Simulation summary

| compound | space group | system | theory | remark | result | experiment |
|---|---|---|---|---|---|---|
| Co2VTiSi2 | No. 31 | - | MACE-MPA-0 (machine-learned potential) | - | lowest optical phonon at the zone centre (negative if imaginary) 120.3 cm⁻¹ | - |
| CdZn2S2Se | P3m1 | - | PBEsol | - | lattice constant a 3.959 Å; lattice constant c 9.765 Å | - |
| hexagonal-diamond Ge | P63/mmc | - | PBEsol | - | volume 23 Å³ per atom | Ge (Fd-3m): volume = 22.63 Å³/atom (diffraction) |
| (010)-oriented monoclinic NaOH surface | No. 11 | 5.1 Å film | HSE06@PBE | - | computed band gap 4.1 eV | - |
| Li2Sb2SeS3 | No. 6 | - | PW91 | doubtful: the cell and its end members may not have kept one structure | energy of mixing from LiSbS2 and LiSbSe2 in the P21/m structure 10.67 meV/atom | - |
| SnSiO4 | No. 20 | - | PBEsol | - | energy of formation -2.1 eV per atom | - |
| (10-10)-oriented ZnHgSe2 surface | No. 186 | 7.2 Å film | r2SCAN+D3(BJ) | - | electron affinity 4.5 eV | - |
| (100)-oriented NiBaS2 surface | No. 129 | 4.4 Å film | r2SCAN | doubtful: it includes the strain energy of another functional's geometry | surface energy 0.7 J/m² | - |
| (010)-oriented GaAlIn4As6 surface | No. 8 | 12.6 Å film | PBE | doubtful: it includes the strain energy of another functional's geometry | surface energy 0.5 J/m² | - |
| Al2In2BAs5 | No. 8 | - | PBEsol | - | shortest distance between two atoms 2.079 Å | - |
| Ti4HfN5 | No. 166 | - | WC | - | density of states within about 0.4 eV of the Fermi level 0.396 states/eV per atom | - |
| BaSi | - | (001) slab, about 10 Å thick, with Sr for the outermost Ba | PBEsol | - | mean distance to the nearest neighbour 2.858 Å; height between the outermost atoms 8.563 Å; distance from a replaced site to the nearest atom of the rest of the film 3.280 Å | - |
| WNbS4 | No. 187 | neutral niobium vacancy (V_{Nb}), 24-atom cell, from the pure elements | LDA | doubtful: it includes the strain energy of another functional's geometry | defect formation energy 5.9 eV | - |
| B2 AlIr | No. 221 | - | PBEsol | - | volume 13 Å³ per atom | - |
| (001)-oriented rutile GeO2 surface | No. 136 | 7.3 Å film | HSE06@PBE | - | computed band gap 2.0 eV | bulk GeO2 (rutile, P42/mnm): band gap = 4.68 eV |
| (010)-oriented IrHfSi2 surface | No. 31 | 11.5 Å film | PET-OMat-S (machine-learned potential) | - | surface energy 1.7 J/m² | - |
| NbTaN2 | No. 44 | - | PET-MAD-S 1.6 (machine-learned potential) | - | energy of formation -1.4 eV per atom | - |
| WC-type NbN | No. 187 | - | PBE | doubtful: it includes the strain energy of another functional's geometry | energy of formation -1.2 eV per atom | NbN (phase not stated): formation enthalpy = -1.232 eV/atom (298 K) |
| Al3GaO6 | R3 | neutral Ga-on-Al antisite (site 2 of 3), 40-atom cell, from the pure elements | r2SCAN+D3(BJ) | doubtful: it includes the strain energy of another functional's geometry | defect formation energy 3.1 eV | - |
| (11-20)-oriented CuPt-ordered GaInSb2 surface | No. 160 | 6.8 Å film | HSE06 | - | ionization potential 5.0 eV | - |
| Ge3N4 | I-43d | C substituting for N, 1 in 16 | r2SCAN+rVV10 | doubtful: it includes the strain energy of another functional's geometry | substitution energy 2.4 eV | - |
| Mo3ZrTe8 | No. 6 | bromine incorporated on the tellurium sublattice (Br_{Te}) (site 3 of 8), 1 in 16 | r2SCAN+D3(BJ) | - | substitution energy -0.6 eV | - |
| Al3As2Sb | P3m1 | Sn substituting for As (site 1 of 2), 1 in 8 | PET-OMat-S+D3(BJ) (machine-learned potential) | - | substitution energy 1.8 eV | - |
| InAgSe2 | No. 129 | neutral silver vacancy (V_{Ag}), 32-atom cell | PBE | - | density of states within about 0.4 eV of the Fermi level 0.326 states/eV per atom | - |
| GeSiO4 | No. 20 | phosphorus incorporated on the oxygen sublattice (P_{O}) (site 1 of 2), 1 in 16 | LDA | doubtful: it includes the strain energy of another functional's geometry | substitution energy 5.7 eV | - |
| PbAu2Ca2 | No. 127 | - | rSCAN | - | density of states within about 0.4 eV of the Fermi level 0.416 states/eV per atom | - |
| NbMoSi4 | Cmmm | (100) surface, 6.9 Å film | PBEsol | - | density of states within about 0.2 eV of the Fermi level 0.762 states/eV per atom | - |
| Al4NiIr2Ru | No. 47 | - | PBEsol | - | energy of formation -0.8 eV per atom | - |
| Ga2NiS4 | No. 12 | neutral gallium vacancy (V_{Ga}), 28-atom cell, from the pure elements | MACE-MPA-0 (machine-learned potential) | doubtful: it includes the strain energy of another functional's geometry | defect formation energy 1.8 eV | - |
| (11-20)-oriented PdNa2C2 surface | No. 164 | 6.7 Å film | r2SCAN | - | electron affinity 3.3 eV | - |
| akimotoite (MgSiO3) | No. 148 | (0001) surface plane, 18.3 Å film | RPBE+D3 | - | electron affinity 1.0 eV | - |
| GeBi2Te4 | R-3m | sheet, 1 layer | vdW-DF-cx | - | electron affinity 4.2 eV | - |